diplatinum silicide (space group I4/mmm, No. 139) by DFT-HSE06 -> atomic volume 15.3 Å³ per atom; vs expt.: volume 15.49 Å³/atom (diffraction)
KRhS2 (space group P-3m1, No. 164) by vdW-DF-cx -> atomic volume 20.0 Å³ per atom
GeTi3 (space group Pm-3m, No. 221) by PET-MAD-S 1.6 (machine-learned potential) -> atomic volume 16.0 Å³ per atom
Cd2S5SeZn4 (space group P1, No. 1), +2% uniaxial deformation along [001] by Stillinger-Weber (force field) -> atomic volume 22.1 Å³ per atom